rMS-RPBEl gives post-perovskite calcium iridate a calculated band gap of 0.00 eV. When it is measured, the band gap is 0.34 eV (post-perovskite, resistivity).
r2SCAN+D3(BJ)+SOC predicts that MoW2Ta3 (Pm) has a N(E) within ~0.4 eV of EF of 0.734 states/eV per atom.
HSE06 predicts that the AuKCl2(11-20) surface (P6_3/mmc) (slab thickness = 7.4 Å) has a conduction band minimum below the vacuum level of 1.82 eV.
SCAN+rVV10 gives the (110) surface of IrCoGe2 (Fm-3m) (8.5 Å film) (remark: doubtful: it includes the strain energy of another functional's geometry) a surface energy γ of 1.15 J/m^2.
HSEsol gives AlGa2Ir3 (P4/mmm) a N(E) within ~0.2 eV of EF of 0.198 states/eV per atom.
r²SCAN gives GaAl2N2As (P1) a unit-cell edge length a of 3.393 angstrom, a lattice parameter b of 5.568 angstrom and a cell length c of 9.208 angstrom.
r²SCAN predicts that the Pd2Pt8Rh(001) surface (C2/m) (slab thickness = 17.8 Å) has an average nearest-neighbour interatomic distance of 2.710 angstrom, a vertical distance between the film's topmost and bottommost nuclei of 16.92 angstrom and a shortest interatomic distance of 2.603 angstrom.
r²SCAN gives the (010) surface of LaSeO3F (P-1) (13.4 Å film) a surface energy γ of 0.58 J/m^2.
BEEF-vdW gives the (001) surface of Mo2VO6 (P42/mnm) (4.2 Å film) (remark: doubtful: it includes the strain energy of another functional's geometry) a surface energy γ of 1.44 J/m^2.
r2SCAN+SOC gives the (111) surface of CaTl3 (Pm-3m) (22.0 Å film) a work function Φ of 3.62 eV.
PET-MAD-S 1.6 (machine-learned potential) predicts that Ba2H2Br3Cl (Pm) has a volume of 28.0 Å^3/atom.
PET-OMat-S (machine-learned potential) gives the CdSrBaAs2(100) surface (Cmc2_1) (slab thickness = 4.5 Å) a surface energy γ of 0.57 J/m^2.
HSE06 predicts that an Ir atom occupying a Co lattice site (Ir_Co) (next to 5 Co, 2 Nb and 6 Ti) in Co6NbTi5 (C2/m) (site fraction 1/12) (remark: doubtful: the cell isn't fully relaxed) has a N(E) within ~0.4 eV of EF of 0.458 states/eV per atom.
HSE06 predicts that a (101) film of HfTiSi (about 10 Å thick (on the ordered crystal's own axes)) has a N(E) within ~0.2 eV of EF of 0.695 states/eV per atom.
GAM gives an Ag atom occupying a Mg lattice site (Ag_Mg) (site 2 of 5) in SnInMg14 (P4/mmm) (site fraction 1/28) a substitution energy of -0.17 eV.
MS1 predicts that Hf5Ge3 (P63/mcm) has a N(E) within ~0.4 eV of EF of 0.470 states/eV per atom.